MACE-MPA-0+D3(BJ) (machine-learned potential) predicts that Sc3TaO7 (Cmmm) has a G_VRH of 92.07 GPa, a Young's modulus (Voigt–Reuss–Hill average) of 235.8 GPa, a polycrystalline Poisson's ratio ν (Hill average) of 0.281, a longitudinal sound velocity vl (polycrystalline) of 7.436 km/s, a transverse acoustic velocity vT in polycrystalline form of 4.107 km/s and a Debye temperature (elastic) of 597.9 K.
MACE-MPA-0+D3(BJ) (machine-learned potential) predicts that In7GaP6As2 (Pm) has a G_VRH of 26.96 GPa and a Young's modulus (Voigt–Reuss–Hill average) of 71.63 GPa.
MACE-MPA-0 (machine-learned potential) predicts that SrCaRu2O6 (Amm2) has a G_VRH of 67.12 GPa and a Young's modulus (Voigt–Reuss–Hill average) of 175.3 GPa.
SevenNet-0 (machine-learned potential) gives Sr3PbF8 (Pm-3m) a G_VRH of 28.41 GPa, a Young's modulus (Voigt–Reuss–Hill average) of 74.10 GPa, a stiffness matrix element C11 of 107.9 GPa, a stiffness matrix element C12 of 40.64 GPa, a stiffness matrix element C44 of 25.38 GPa and a polycrystalline Poisson's ratio ν (Hill average) of 0.304.
MACE-MPA-0 (machine-learned potential) predicts that TiFePt3Ni3 (P-4m2) has a G_VRH of 98.02 GPa, a Young's modulus (Voigt–Reuss–Hill average) of 256.3 GPa, a stiffness matrix element C11 of 314.3 GPa, a stiffness matrix element C12 of 175.0 GPa, a stiffness matrix element C13 of 173.2 GPa and a stiffness matrix element C33 of 323.8 GPa.
rigid-ion Morse (force field) predicts that Mg2SnSiO6 (R3) has a G_VRH of 74.29 GPa, a Young's modulus (Voigt–Reuss–Hill average) of 193.5 GPa, a stiffness matrix element C11 of 328.5 GPa, a stiffness matrix element C12 of 140.4 GPa, a stiffness matrix element C13 of 76.68 GPa and a stiffness matrix element C33 of 252.6 GPa.
PBE+D3(BJ)-ATM gives Sc3GaN4 (P4/mmm) a G_VRH of 149.2 GPa, a Young's modulus (Voigt–Reuss–Hill average) of 360.5 GPa, a stiffness matrix element C11 of 418.1 GPa, a stiffness matrix element C12 of 72.37 GPa and a stiffness matrix element C13 of 124.2 GPa.
SevenNet-l3i5+D3(BJ) (machine-learned potential) predicts that GaNO4 (I-4) (on the lattice of AlNO4) has a G_VRH of 19.27 GPa, a Young's modulus (Voigt–Reuss–Hill average) of 51.36 GPa, a stiffness matrix element C11 of 84.55 GPa, a stiffness matrix element C12 of 18.95 GPa, a stiffness matrix element C13 of 47.30 GPa and a stiffness matrix element C33 of 65.66 GPa.
MACE-MPA-0+D3(BJ) (machine-learned potential) gives Li2Mg2CO (R3m) a G_VRH of 67.98 GPa, a Young's modulus (Voigt–Reuss–Hill average) of 163.6 GPa, a stiffness matrix element C11 of 189.4 GPa, a stiffness matrix element C12 of 49.38 GPa, a stiffness matrix element C13 of 55.70 GPa and a stiffness matrix element C33 of 135.3 GPa.
In experiments on Cu2O (Pn-3m), the shear modulus is 10.35 GPa (Cu2O type, Hill average from single-crystal elastic constants, ultrasonic pulse), the Young's modulus is 30.12 GPa, the C11 is 126.1 GPa (cuprite, 293 K), the C12 is 105 GPa (cuprite, simple cubic, quoted earlier experiment) and the C44 is 12.1 GPa (pulse-echo). PBE predicts that Cu2O (Pn-3m) has a G_VRH of 5.74 GPa, a Young's modulus (Voigt–Reuss–Hill average) of 16.94 GPa, a stiffness matrix element C11 of 119.8 GPa, a stiffness matrix element C12 of 109.6 GPa and a stiffness matrix element C44 of 6.23 GPa.
MACE-MPA-0 (machine-learned potential) predicts that MnVNP (Cc) has a G_VRH of 45.19 GPa and a Young's modulus (Voigt–Reuss–Hill average) of 121.1 GPa.
PET-OMat-S (machine-learned potential) predicts that HfV5N6 (P-6m2) has a G_VRH of 155.2 GPa, a Young's modulus (Voigt–Reuss–Hill average) of 398.7 GPa, a stiffness matrix element C11 of 535.0 GPa, a stiffness matrix element C12 of 174.1 GPa, a stiffness matrix element C13 of 179.1 GPa and a stiffness matrix element C33 of 651.7 GPa.